crystal, symmetry, case, functional, remark, result, experimental value
GeZrO4, Cmmm, -, HSE06@PBE, -, calculated minimum vertical band gap 3.211 eV, -
ordered CdSe0.5Te0.5, R3m, "(11-20) surface plane, 6.7 Å slab", PBE+D3, -, E_vac − E_CBM 3.87 eV, -
ordered Hf0.5Ti0.5Te2, -, "V_{Ti}[0] defect in a sheet, 36 atoms per supercell", HSE06, -, calculated energy gap between occupied and unoccupied states 0.000 eV, -
TaNb2C3, P-3m1, "(10-10) surface plane, 8.2 Å slab", PBEsol, -, WF 4.13 eV, -
NiSi (nickel monosilicide), Pmmn, "(010) surface plane, 14.6 Å slab", PBEsol, -, WF 4.91 eV, NiSi (Pnma): work function = 4.7 eV
TaRu2Al, P4/mmm, "Pt_{Ru} defect, 1/16 substitution", PET-MAD-S 1.6 (machine-learned potential), -, energy of substitution 0.15 eV, -
MoO2Br2 (molybdenum dibromide dioxide), -, atomically thin sheet, PBEsol, -, ionization energy 6.98 eV, -
ordered AlSe0.875S0.125, Cm, "V_{Se}[0] defect (site 3 of 7), 32 atoms per supercell", PBE+D3(BJ), -, mean outward relaxation of the nearest neighbours around the defect -0.265 angstrom; largest displacement of a host atom 0.282 angstrom, -
VWSi4, Cmmm, "(010) surface plane, 15.6 Å slab", PBEsol, -, WF 4.36 eV, -
W2MoSi6, -, "slab model of the (001) surface, film thickness ca. 10 Å, Miller indices {100} referred to the underlying tetragonal lattice", r2SCAN, -, D(E) averaged from about 0.2 eV below to about 0.2 eV above EF 0.483 states/eV per atom, -
Al6AsP2Sb3, Cm, -, SevenNet-l3i5 (machine-learned potential), -, polycrystalline shear modulus in the Voigt-Reuss-Hill approximation 25.87 GPa; VRH-averaged elastic modulus E 67.57 GPa; ω_max(Γ) of the simulation cell 367.4 cm-1; formation energy referenced to the R3m phases of Al2AsSb and Al2PSb -0.346 meV/atom, -
MnS, R-3m, "P substituting for S, 1 in 14", MACE-MPA-0 (machine-learned potential), -, energy of substitution 0.62 eV, -
Cd2AlGa3S8, C2, -, PBEsol, -, formation energy per atom -0.77 eV atom⁻¹, -
α-LiFeO2-type lithium indium oxide, -, "(110) surface plane, 9.2 Å slab", TPSS, -, ionization energy 5.38 eV, -
MgSiN2 (magnesium silicon nitride), P3m1, "C_{N} defect (3-fold site), 1/18 substitution", PBEsol, "doubtful: the moment doesn't fit the electron count, so bands are partly filled on this k-mesh", total spin moment ms of the cell 0.778 μ_B; highest spin moment of any atom 0.072 μ_B, -
ordered Cd0.5Zn0.5S, P3m1, -, GLLB-SC, -, calculated maximum gap around the Fermi energy 2.495 eV; calculated energy gap between occupied and unoccupied states 2.495 eV, -
zinc-blende GaAs, F-43m, "(110) surface, 10.0 Å film", LDA, -, calculated minimum vertical band gap 1.102 eV, bulk GaAs (F-43m): band gap = 1.5 eV (0 K)
IrO2 (iridium dioxide), P42/mnm, "O_{i}[0] defect, 24 atoms per supercell", SCAN, -, D(E) averaged from about 0.4 eV below to about 0.4 eV above EF 0.449 states/eV per atom, -
ordered AlTe0.5Se0.5, R3m, "V_{Te}[0] defect, 28 atoms per supercell", r2SCAN+D3(BJ), -, calculated maximum gap around the Fermi energy 0.985 eV; calculated energy gap between occupied and unoccupied states 0.985 eV, -
BiSbSe2Te, R3m, "I substituting for Te, 1 in 7", r2SCAN+D3(BJ), -, energy of substitution 0.21 eV, -
δ-gallium(II) selenide, -, "atomically thin sheet, 3 layers thick", HSE06@PBE, -, ionization energy 5.68 eV, GaSe (P-6m2): ionisation energy = 5.4 eV (ultraviolet photoemission in ultrahigh vacuum)
SnReS4, P-6m2, "Br_{S} defect (next to 3 Re), 1/16 substitution", optB88-vdW, -, energy of substitution 1.15 eV, -
NaPt3B, P6/mmm, "Ga_{Pt} defect, 1/18 substitution", PBEsol, -, D(E) averaged from about 0.4 eV below to about 0.4 eV above EF 0.260 states/eV per atom, -
HfSnS3O, Cm, -, r2SCAN, doubtful: the cell and its end members may not have kept one structure, formation energy referenced to the P-421m phases of HfSnO4 and HfSnS4 50.57 meV/atom, -
TiGe3Si2N8, Pm, "C_{N} defect (site 2 of 8), 1/24 substitution", PBEsol, -, energy of substitution 3.59 eV, -
NiH, Fm-3m, "(001) surface, 11.2 Å film", PBE, -, WF 4.80 eV, -
GeSi2N4, Pm, -, HSE06@PBE, -, calculated maximum gap around the Fermi energy 5.065 eV; calculated energy gap between occupied and unoccupied states 5.065 eV, -
Ti3SnSe8, -, "Sn_{Se}[0] defect (next to 1 Sn and 2 Ti) in a sheet, 36 atoms per supercell", PBEsol, doubtful, WF 5.17 eV, -
GeSi2C2Sn, I-4m2, "(100) surface plane, 3.5 Å slab", PBEsol, -, specific surface energy 0.93 J/m², -
HfO2 (hafnia), Pca21, -, LDA, doubtful: it includes the strain energy of another functional's geometry, formation energy per atom -3.96 eV atom⁻¹, HfO2 (phase not stated): formation enthalpy = -266 kcal/mol (298 K)
HfSnO4, P21/m, "(010) surface plane, 3.5 Å slab", PBE0@PBE, -, E_vac − E_CBM 4.21 eV, -
cinnabar (mercuric sulfide), -, -, PBE+D3(BJ), -, cell parameter a 4.167 angstrom; lattice parameter c 9.518 angstrom, "a = 4.149, c = 9.495 Å (cinnabar, 298 K, X-ray diffraction)"